DFT results

NaRuF6 (R-3, no. 148) ((0001)-plane biaxial strain: -1%) was studied in r2SCAN, where its mean atomic volume equals 14.4 Å3/atom.
Within r2SCAN, GeO2 (Pna21) (-0.5% uniaxial strain along [100]) is found to have an a of 5.121 Å, a lattice parameter b of 7.128 Å, a unit cell dimension c of 5.053 Å, a crystal density of 3.768 g cm⁻³ and an average transverse strain of 0.090 %. Measurements on unstrained GeO2 (phase not stated) find a density of 4.25 g/cm³.
Within optB86b-vdW, In2GaAl2Sb5 (I-4m2, no. 119) (remark: doubtful: it includes the strain energy of another functional's geometry) is found to have a heat of formation of -0.10 eV/atom.
Within r2SCAN, TaAgCo4 (F-43m) is found to have a calculated E_gap of 0.00 eV.
Within GAM, yttrium orthovanadate (I41/amd, no. 141) is found to have a mean atomic volume of 13.7 Å3/atom. In experiments on it, the volume is 13.28 Å³/atom (diffraction).
Within PBEsol, IrAgCu3 (Cm) (+3.6% biaxial strain in the (001) plane) is found to have a min. optical phonon freq. at Γ (imag. as negative) of 55.60 1/cm.
Ti2PtPd (P4/mmm, no. 123) was studied in MACE-MPA-0 (machine-learned potential), where its heat of formation equals -0.73 eV/atom.
CaSn2Br6 (R-3m) was studied in SOGGA, where its electron effective mass m* equals 0.41 m0.
Within rVV10, TaNb3C2Se4 (Cm, no. 8) is found to have a density of electronic states g(E) within roughly 0.4 eV on either side of the Fermi level of 0.254 states/eV per atom, a G_H of 36.17 GPa, a Young's modulus (Voigt–Reuss–Hill average) of 91.96 GPa, a largest normal-mode wavenumber at the simulation cell's Brillouin-zone center of 576.6 1/cm, an enthalpy of mixing ΔH_mix from the R-3m end members Nb2CSe2 and Ta2CSe2 of -2.223 meV/atom and a polycrystalline Poisson's ratio ν (Hill average) of 0.271.
Ta4CN3 (P2/m, no. 10) was studied in PBEsol, where its mean atomic volume equals 10.5 Å3/atom.
HfMoS3Te (P3m1) (at 0.5 GPa) was studied in LDA, where its mean atomic volume equals 19.6 Å3/atom.
Within PET-OMat-S (machine-learned potential), HgGa4P4Te (R3m, no. 160) is found to have a mean atomic volume of 23.3 Å3/atom.